How well do first-principles methods describe KY(SeO3)2 (Pnma)?

Density
- calculated, DFT-r2SCAN: 3.78 g/cm³
- measured: 3.831 g/cm³ (calculated from X-ray cell)

Volume
- calculated, DFT-r2SCAN: 16.77 Å³/atom
- measured: 16.55 Å³/atom (298 K, diffraction)